{"compound": "hexagonal lutetium", "space_group": "#194", "system": "biaxially strained by +3% in the (0001) plane, cell otherwise fixed", "method": "revPBE", "electronic DOS in a window of about ±0.2 eV centered on the Fermi energy [states/eV per atom]": 1.663, "average electron speed at the Fermi level [10⁵ m/s]": 3.056}
{"compound": "B2 TiRu", "space_group": "#221", "method": "PBEsol+SOC", "electronic DOS in a window of about ±0.2 eV centered on the Fermi energy [states/eV per atom]": 0.264, "average electron speed at the Fermi level [10⁵ m/s]": 6.587}
{"compound": "cubic Zr3Si", "space_group": "#221", "method": "revPBE", "electronic DOS in a window of about ±0.2 eV centered on the Fermi energy [states/eV per atom]": 1.016, "average electron speed at the Fermi level [10⁵ m/s]": 3.393}
{"compound": "hcp silver", "space_group": "#194", "system": "+1% strain applied along the [1-100] axis", "method": "SCC-DFTB (tight binding)", "electronic DOS in a window of about ±0.2 eV centered on the Fermi energy [states/eV per atom]": 0.354, "average electron speed at the Fermi level [10⁵ m/s]": 11.10, "total energy per atom referenced to zero strain [meV atom⁻¹]": 0.325, "σ_uniaxial (tensile > 0) [GPa]": 0.517}
{"compound": "Nb2CIn MAX phase", "method": "DFT (PBE)", "electronic DOS in a window of about ±0.2 eV centered on the Fermi energy [states/eV per atom]": 0.449}
{"compound": "ZrTi2N3", "space_group": "P-3m1", "method": "DFT (LDA)", "electronic DOS in a window of about ±0.2 eV centered on the Fermi energy [states/eV per atom]": 0.355}
{"compound": "body-centered cubic lithium", "system": "at p = 3 GPa", "method": "DFT (PBE)", "electronic DOS in a window of about ±0.2 eV centered on the Fermi energy [states/eV per atom]": 0.462, "average electron speed at the Fermi level [10⁵ m/s]": 8.254, "arithmetic mean of the Voigt and Reuss shear moduli [GPa]": 4.52, "VRH Young's modulus [GPa]": 12.74, "elastic stiffness c11 [GPa]": 24.07, "elastic stiffness c12 [GPa]": 22.96, "experiment": "Li (Im-3m) at ambient pressure: shear modulus 4.22 GPa, Young's modulus 7.82 GPa (acoustic pulse-echo); Li (bcc, Im-3m) at ambient pressure: C11 13.5 GPa (298 K), C12 11.44 GPa (single crystal, 298 K)"}
{"compound": "tetragonal TaPt2Al", "space_group": "#123", "method": "DFT (PBEsol)", "electronic DOS in a window of about ±0.2 eV centered on the Fermi energy [states/eV per atom]": 0.648, "average electron speed at the Fermi level [10⁵ m/s]": 4.577, "arithmetic mean of the Voigt and Reuss shear moduli [GPa]": 67.72, "VRH Young's modulus [GPa]": 185.2, "elastic stiffness c11 [GPa]": 281.6, "elastic stiffness c12 [GPa]": 191.5}
{"compound": "ScCu", "space_group": "Pm-3m", "system": "on the lattice of YCu", "method": "DFT (r2SCAN)", "electronic DOS in a window of about ±0.2 eV centered on the Fermi energy [states/eV per atom]": 0.780, "average electron speed at the Fermi level [10⁵ m/s]": 4.750, "direction-averaged ω_p [eV]": 5.013, "orientation-averaged ρλ product [10⁻¹⁶ Ω m²]": 10.43}
{"compound": "YTe", "space_group": "P-6m2", "method": "DFT (PBEsol)", "electronic DOS in a window of about ±0.2 eV centered on the Fermi energy [states/eV per atom]": 1.320, "average electron speed at the Fermi level [10⁵ m/s]": 2.726, "direction-averaged ω_p [eV]": 3.628, "Drude plasma frequency for light polarized in the basal plane [eV]": 3.743, "Drude plasma energy ħω_p along the c axis [eV]": 3.387, "orientation-averaged ρλ product [10⁻¹⁶ Ω m²]": 12.89}
{"compound": "hexagonal BeTaSi", "space_group": "#194", "method": "TPSS", "electronic DOS in a window of about ±0.2 eV centered on the Fermi energy [states/eV per atom]": 0.318}
{"compound": "hexagonal Ti2InC", "space_group": "#194", "method": "DFT (LDA)", "electronic DOS in a window of about ±0.2 eV centered on the Fermi energy [states/eV per atom]": 0.308}
{"compound": "trigonal Pd2AuCuSn", "space_group": "#156", "method": "DFT (PBE)", "electronic DOS in a window of about ±0.2 eV centered on the Fermi energy [states/eV per atom]": 0.428}
{"compound": "tetragonal Ti2HfCN2", "space_group": "#139", "method": "DFT (PBEsol)", "electronic DOS in a window of about ±0.2 eV centered on the Fermi energy [states/eV per atom]": 0.367, "arithmetic mean of the Voigt and Reuss shear moduli [GPa]": 195.7, "VRH Young's modulus [GPa]": 474.1, "elastic stiffness c11 [GPa]": 499.3, "elastic stiffness c12 [GPa]": 173.1, "elastic stiffness c13 [GPa]": 120.5}
{"compound": "Pt3Zn", "space_group": "Pm-3m", "system": "on the lattice of Pt3Sn", "method": "DFT (r2SCAN)", "electronic DOS in a window of about ±0.2 eV centered on the Fermi energy [states/eV per atom]": 0.973, "average electron speed at the Fermi level [10⁵ m/s]": 4.105, "direction-averaged ω_p [eV]": 6.134, "orientation-averaged ρλ product [10⁻¹⁶ Ω m²]": 6.728}
{"compound": "tetragonal CaNi2As2", "space_group": "#139", "method": "DFT (PBEsol)", "electronic DOS in a window of about ±0.2 eV centered on the Fermi energy [states/eV per atom]": 0.488}
{"compound": "half-Heusler NbCoSb", "space_group": "F-43m", "method": "WC", "electronic DOS in a window of about ±0.2 eV centered on the Fermi energy [states/eV per atom]": 1.513, "average electron speed at the Fermi level [10⁵ m/s]": 2.105}
{"compound": "hexagonal Nb2VN3", "space_group": "#187", "method": "RPBE", "electronic DOS in a window of about ±0.2 eV centered on the Fermi energy [states/eV per atom]": 0.140}
{"compound": "In2AlP2Sb", "space_group": "P3m1", "system": "on the lattice of Ga2AlP2Sb", "method": "DFT (LDA)", "electronic DOS in a window of about ±0.2 eV centered on the Fermi energy [states/eV per atom]": 0.127}
{"compound": "B2 HfRu", "space_group": "Pm-3m", "method": "DFT (PBE)", "electronic DOS in a window of about ±0.2 eV centered on the Fermi energy [states/eV per atom]": 0.230, "average electron speed at the Fermi level [10⁵ m/s]": 6.893}
{"compound": "cubic HfCu2In", "space_group": "#225", "method": "DFT (LDA)", "electronic DOS in a window of about ±0.2 eV centered on the Fermi energy [states/eV per atom]": 0.309, "average electron speed at the Fermi level [10⁵ m/s]": 7.517}
{"compound": "cubic vanadium", "space_group": "#229", "method": "MS2", "electronic DOS in a window of about ±0.2 eV centered on the Fermi energy [states/eV per atom]": 1.756, "average electron speed at the Fermi level [10⁵ m/s]": 3.995, "arithmetic mean of the Voigt and Reuss shear moduli [GPa]": 29.63, "VRH Young's modulus [GPa]": 85.02, "elastic stiffness c11 [GPa]": 296.9, "elastic stiffness c12 [GPa]": 176.1, "experiment": "shear modulus 46.7 GPa (A2), Young's modulus 128 GPa (293 K), C11 227.9 GPa (single crystal, 293 K, ultrasonic), C12 118.7 GPa (single crystal, 298 K, adiabatic)"}
{"compound": "delta-tungsten carbide", "method": "DFT (r2SCAN)", "electronic DOS in a window of about ±0.2 eV centered on the Fermi energy [states/eV per atom]": 0.131, "direction-averaged ω_p [eV]": 3.121, "Drude plasma frequency for light polarized in the basal plane [eV]": 3.148, "Drude plasma energy ħω_p along the c axis [eV]": 3.068, "orientation-averaged ρλ product [10⁻¹⁶ Ω m²]": 28.31, "basal-plane ρλ [10⁻¹⁶ Ω m²]": 26.76}
{"compound": "rhombohedral dibarium nitride", "space_group": "#166", "method": "r²SCAN+D4", "electronic DOS in a window of about ±0.2 eV centered on the Fermi energy [states/eV per atom]": 0.515, "average electron speed at the Fermi level [10⁵ m/s]": 3.152}